Computed values

K₂BaS₂ (space group #164) was studied in MACE-MPA-0 (machine-learned potential) (remark: without LO-TO splitting), where its highest zone-center phonon equals 191 cm-1.

Within MACE-MPA-0 (machine-learned potential), Cu2InGaO4 (space group P-3m1) (remark: without LO-TO splitting) is found to have a highest zone-center phonon of 658 cm-1.

In₄N₃P (space group #215) was studied in PBEsol (remark: without LO-TO splitting), where its highest zone-center phonon equals 488 cm-1.

Within r2SCAN, Hf₂Ni (space group #225) (remark: without LO-TO splitting) is found to have a highest zone-center phonon of 179 cm-1.

Ni₃Pt₃Fe₂ (space group #99) was studied in EAM (force field) (remark: without LO-TO splitting), where its highest zone-center phonon equals 285 cm-1.

Within PET-OMAD-S (machine-learned potential), ordered Ge₀.₁Si₀.₉ (space group #160) (remark: without LO-TO splitting) is found to have a highest zone-center phonon of 500 cm-1.

MgO (space group Fm-3m) (+1.5% biaxial strain in the (111) plane) was studied in PBEsol (remark: without LO-TO splitting), where its highest zone-center phonon equals 371 cm-1. Experimentally, unstrained MgO (rocksalt, Fm-3m) has a highest zone-centre phonon of 396.5 cm⁻¹ (single crystal, 295 K, infrared reflectance).

Within PET-OMat-S (machine-learned potential), PtMnFe₆ (space group #123) (remark: without LO-TO splitting) is found to have a highest zone-center phonon of 292 cm-1.

Within EAM (force field), B2 CuPd (space group #221) (remark: without LO-TO splitting) is found to have a highest zone-center phonon of 205 cm-1.

B₂Te₃ (space group #167) was studied in rev-vdW-DF2 (remark: without LO-TO splitting), where its highest zone-center phonon equals 654 cm-1.

Within PET-OMat-S (machine-learned potential), a two-dimensional structure of WSeTe (under an in-plane biaxial strain of +3%) (remark: without LO-TO splitting) is found to have a highest zone-center phonon of 262 cm-1.

hcp cadmium was studied in LDA (remark: without LO-TO splitting), where its highest zone-center phonon equals 112 cm-1.

manganese telluride (space group #225) was studied in PBE (remark: without LO-TO splitting), where its highest zone-center phonon equals 140 cm-1. Experimentally, MnTe (F-43m) has a highest zone-centre phonon of 190 cm⁻¹ (film, 17 K, Raman scattering).

Within MACE-MPA-0 (machine-learned potential), Ag2PbGeSe4 (space group I-4) (remark: without LO-TO splitting) is found to have a highest zone-center phonon of 212 cm-1.

InGaN2 (space group P3m1) (at 4 GPa) was studied in PET-MAD-S 1.6 (machine-learned potential) (remark: without LO-TO splitting), where its highest zone-center phonon equals 681 cm-1.

Within SevenNet-l3i5 (machine-learned potential), löllingite-type ruthenium diarsenide (+0.75% strain applied along the [010] axis) (remark: without LO-TO splitting) is found to have a highest zone-center phonon of 293 cm-1.

tetragonal silver iodide (space group #129) was studied in GFN1-xTB (tight binding) (remark: doubtful: it relaxed to a cell whose proportions differ from the given one's by over 8%; without LO-TO splitting), where its highest zone-center phonon equals 136 cm-1. When AgI (P63mc) is measured, the highest zone-centre phonon is 112 cm⁻¹ (nanostructure, Raman scattering).

PbSnSr₂O₆ (space group #87) was studied in SevenNet-0 (machine-learned potential) (remark: without LO-TO splitting), where its highest zone-center phonon equals 657 cm-1.

Bi₂LaCsO₇ (space group #123) was studied in SevenNet-l3i5 (machine-learned potential) (remark: without LO-TO splitting), where its highest zone-center phonon equals 635 cm-1.

Within GFN1-xTB (tight binding), wurtzite indium phosphide (remark: without LO-TO splitting) is found to have a highest zone-center phonon of 336 cm-1. Experimentally, InP (zinc blende (B3), F-43m) has a highest zone-centre phonon of 306.9 cm⁻¹ (confocal micro-Raman).

Within MACE-MPA-0 (machine-learned potential), Ba₂H₃NSe₆ (space group #189) (remark: without LO-TO splitting) is found to have a highest zone-center phonon of 2146 cm-1.

Within PET-MAD-S 1.6 (machine-learned potential), InGa5Al2As8 (space group Cm) (remark: without LO-TO splitting) is found to have a highest zone-center phonon of 366 cm-1.

Within PBEsol, BaTiO3 (space group Amm2) (-1.6% biaxial strain in the (001) plane) (remark: without LO-TO splitting) is found to have a highest zone-center phonon of 531 cm-1. In experiments on unstrained BaTiO3 (Amm2), the highest zone-centre phonon is 532 cm⁻¹ (Raman scattering).

Within PBEsol, RbK5I6 (space group C2/m) (remark: without LO-TO splitting) is found to have a highest zone-center phonon of 124 cm-1.